Formula  Symmetry  Case  Functional  Remark  Result  observed
cubic YP(100)/wurtz-kesterite Ag₂ZnSiS₄(010) interface  -  -  r2SCAN+rVV10  -  shortest interatomic distance across the interface 2.34 Å; interface dipole barrier -1.07 eV  -
Cr(110) on CaO(001) (rock salt structure)  -  -  r2SCAN+rVV10  this method failed a lab check: a work of adhesion's change between two substrates  ideal work of separation (W_sep) 1.39 J m⁻²; adhesion energy Wad (capped at twice the metal's surface energy) 1.39 J m⁻²; contact angle 124 deg  -
TiSi(101)/Si(001) interface with Te substituted for Si  -  impurity sheet density 1.69×10¹⁴ cm⁻²  DFT (r2SCAN)  a nearly equal site gives another shift; a lone dopant may differ; an idealized interface; this method failed its lab check  energy on the substitutional site in the interior of Si relative to the main interface site 1.29 eV; E(Si site, 7th Si atomic layer) − E(main interface site) 1.27 eV; energy for Si-site substitution in the third atomic layer of Si with respect to the main interfacial site 0.65 eV; energy change on moving the impurity from the main interface site to a substitutional site in the second atomic layer of Si 0.08 eV; relative energy when substituting for Si in the first Si atomic layer (main interface site = 0) 0.32 eV; impurity energy on the Si sublattice in the first atomic plane of TiSi, referenced to the principal interfacial site 0.00 eV  -
cubic AgSbF₆(110) on a cubic MgSe(100) substrate  -  -  r2SCAN+rVV10 with HSE06 band edges  -  VBO (AgSbF₆ relative to MgSe) -2.20 eV; CBO (AgSbF₆ relative to MgSe) -1.40 eV  -
P21/m HfS3(001) on R-3m GeSb2Te4(0001)  -  -  r2SCAN+rVV10  -  separation work 0.28 J m⁻²; shortest interatomic distance across the interface 3.76 Å; interface dipole barrier 0.00 eV  -
trigonal Sc₂C(0001)/monoclinic As₂Se₃(010) interface  -  -  r2SCAN+rVV10  this method failed a lab check: work of separation  separation work 2.95 J m⁻²  -
CoSi₂(110)/Si(110) interface with Pt substituted for Co  -  impurity sheet density 1.59×10¹⁴ cm⁻²  hybrid DFT (HSE06)  the contact is strongly strained; an idealized interface; the same calculation in r2SCAN failed its lab check  segregation energy from bulk CoSi₂ -0.06 eV  -
HfSi contact on Si(110), with In segregated at the interface  -  -  DFT (r2SCAN)  -  energy per unit interface area 1.52 J m⁻²  -
rock-salt MgO(100)/cubic Ir(100) interface  -  -  r2SCAN+rVV10  this method missed its lab check  total (electronic + ionic) out-of-plane dielectric constant of the film 9.78  -
CsCl-type PrHg(110)/rhombohedral MgTiO₃(011̄2) interface  -  -  r2SCAN+rVV10  this method failed a lab check: work of separation  separation work 1.31 J m⁻²  -
crystalline MoNbC₂ on top of a-HfO₂  -  -  DFT (r2SCAN)  a learned potential made the glass  vacuum work function of the electrode cleaved from the insulator 3.888 eV; W_sep (unrelaxed) 1.422 J m⁻²  -
tetragonal Mo₅Si₃(101)/hexagonal C(0001) interface  -  -  r2SCAN+rVV10  -  separation work 0.82 J m⁻²; shortest interatomic distance across the interface 2.28 Å; junction contact potential -0.02 eV  -
hexagonal C(0001) contact on orthorhombic Y₃GaO₆(110)  -  -  r2SCAN+rVV10 with HSE06 band edges  this method failed a lab check: a barrier's change between two metals on one substrate  barrier height ΦBn 3.89 eV; barrier height ΦBp 1.54 eV  -
cubic InP(110) on a TiO₂(110) [P4₂/mnm] substrate  -  -  r2SCAN+rVV10 with HSE06 band edges  -  VBO (InP relative to TiO₂) 1.52 eV; CBO (InP relative to TiO₂) -0.47 eV  -
P63/mmc Mg(10-11) on P63mc Ru7B3(10-10)  -  -  r2SCAN+rVV10  -  separation work 3.49 J m⁻²; shortest interatomic distance across the interface 2.48 Å; junction contact potential -0.98 eV  -
Pb(001) on InTaO4(010) (wolframite structure)  -  -  r2SCAN+rVV10 with HSE06 band edges  -  barrier height ΦBn 2.01 eV  -
junction between In₀.₆₂₅Al₀.₃₇₅As₀.₆₈₇₅P₀.₃₁₂₅ and InP, (001) orientation, at the in-plane lattice constant of InP  -  -  HSE06 + SOC  -  CBO (InP relative to In₀.₆₂₅Al₀.₃₇₅As₀.₆₈₇₅P₀.₃₁₂₅) -0.180 eV; VBO (In₀.₆₂₅Al₀.₃₇₅As₀.₆₈₇₅P₀.₃₁₂₅ relative to InP) 0.159 eV; calculated energy gap of In₀.₆₂₅Al₀.₃₇₅As₀.₆₈₇₅P₀.₃₁₂₅ 1.405 eV; calculated energy gap of InP 1.384 eV  -
I4/mcm Nb5Si3(100) on I4/mmm Cs2HgO2(001)  -  -  r2SCAN+rVV10 with HSE06 band edges  this method failed a lab check: a barrier's change between two metals on one substrate  barrier height ΦBn 0.44 eV; barrier height ΦBp 2.97 eV  -
Pm-3m LaMg(110) on R3m BaTiO3(11-20)  -  -  r2SCAN+rVV10  -  shortest interatomic distance across the interface 2.12 Å; interface dipole barrier -0.21 eV  -
cubic CdS(110) on a tetragonal AlInAs₂(100) [zincblende (110)] substrate, coincidence cell 3  -  -  r2SCAN+rVV10  this method missed its lab check  VBO (CdS relative to AlInAs₂) -1.07 eV; CBO (CdS relative to AlInAs₂) -0.69 eV  -
crystalline W₃TiN₄ on top of a-Al₂O₃  -  -  DFT (r2SCAN)  a learned potential made the glass; this method failed its lab check  EWF 5.116 eV  -
hexagonal CdSe(101̄0)/orthorhombic MgB₄(100) interface  -  -  r2SCAN+rVV10  -  separation work 0.90 J m⁻²; shortest interatomic distance across the interface 2.54 Å  -
cubic YPd₃(111)/hexagonal InGaO₃(0001) interface  -  -  r2SCAN+rVV10  -  shortest interatomic distance across the interface 2.12 Å; interface dipole barrier -0.44 eV  -
GeS on InSe  -  -  HSE06 with r2SCAN's spin-orbit shift  -  calculated energy gap of InSe 2.388 eV; calculated energy gap of GeS 2.380 eV  -
cubic Ge(110)/orthorhombic MoO₃(100) interface  -  -  r2SCAN+rVV10  -  separation work 0.75 J m⁻²; shortest interatomic distance across the interface 1.83 Å; interface dipole barrier -1.85 eV  -
Rh₂Si contact on Si(100), with In segregated at the interface  -  -  r2SCAN with HSE06 band edges  this method failed its lab check  barrier height ΦBn 0.63 eV; barrier height ΦBp 0.49 eV  -
cubic LaZn(100)/cubic CaO(100) interface  -  -  r2SCAN+rVV10  this method failed a lab check: work of separation  separation work 1.00 J m⁻²  -
rhombohedral MgTiO₃(0001)/hexagonal WSe₂(0001) interface  -  -  r2SCAN+rVV10  -  separation work 0.42 J m⁻²; shortest interatomic distance across the interface 2.95 Å; interface dipole barrier 0.24 eV  -
Ir₃Sr on top of a-ZrO₂  -  -  r2SCAN with HSE06 band edges  a learned potential made the glass; doubtful  barrier height ΦBp 4.251 eV  -
Li(110)/Ga-terminated Ti₂GaC(0001) (211 MAX type) interface  -  -  r2SCAN+rVV10  -  ideal work of separation (W_sep) 1.93 J m⁻²; adhesion energy Wad (capped at twice the metal's surface energy) 1.10 J m⁻²; contact angle 0 deg; interface distance d_int 1.80 Å  -
CoNi on amorphous HfO2  -  -  DFT (r2SCAN)  a learned potential made the glass; this method failed a lab check: effective work function on HfO₂  EWF 4.337 eV  -
indium antimonide  F4̄3m  -  dielectric-dependent hybrid r2SCAN  -  calculated band gap with SOC 0.09 eV  band gap 0.24 eV (zinc blende)